Computed values

In the lab, TiN (Fm-3m) shows a volume of 9.51 Å³/atom (diffraction).
Q: What does GFN1-xTB (tight binding) give for osbornite (TiN)?
A: The volume is 9.2 Å³ per atom.

In the lab, Rb6OBr4 (R-3c) shows a volume of 36.95 Å³/atom (diffraction).
Q: What does MACE-MPA-0+D3(BJ) (machine-learned potential) give for Rb6OBr4 [R-3c, #167]?
A: The volume is 36.9 Å³ per atom.

Q: What does PBEsol give for La2TiGaO6 [P4/mmm] (at 5 GPa)?
A: The volume is 11.5 Å³ per atom.

Q: What does PBE+D3(BJ) give for HfPtS4 [C2/m]?
A: The volume is 20.1 Å³ per atom.

Q: What does PBE give for ordered In0.6Ga0.2Al0.2P [Cm, #8]?
A: The volume is 24.0 Å³ per atom.

Q: What does MACE-MPA-0 (machine-learned potential) give for MoW2Ta2 [Fmm2, #42]?
A: The volume is 16.8 Å³ per atom.

Q: What does AM05 give for full-Heusler Pd2LiSi?
A: The volume is 12.6 Å³ per atom.

Task: estimate the rev-vdW-DF2 result for GeSb2S4 [R3m] (+4.5% uniaxial strain along [11-20]).
Answer: volume 23.5 Å³ per atom

Experiment gives Ga2O3 (C2/m) a volume of 10.44 Å³/atom (273 K, diffraction).
Task: estimate the SevenNet-0 (machine-learned potential) result for β-Ga2O3 [C2/m].
Answer: volume 11.0 Å³ per atom

Task: estimate the PET-MAD-S 1.6 (machine-learned potential) result for ordered Cd0.5Zn0.5Te [P3m1, #156] (+0.75% strain applied along the [11-20] axis).
Answer: volume 31.9 Å³ per atom

Q: What does PET-OMAD-S+D3(BJ) (machine-learned potential) give for GaAl6N7 [R3m] (+3% biaxial strain in the (0001) plane)?
A: The volume is 10.9 Å³ per atom.

Q: What does MACE-MPA-0 (machine-learned potential) give for LiLaRu2O6 [Imm2]?
A: The volume is 11.7 Å³ per atom.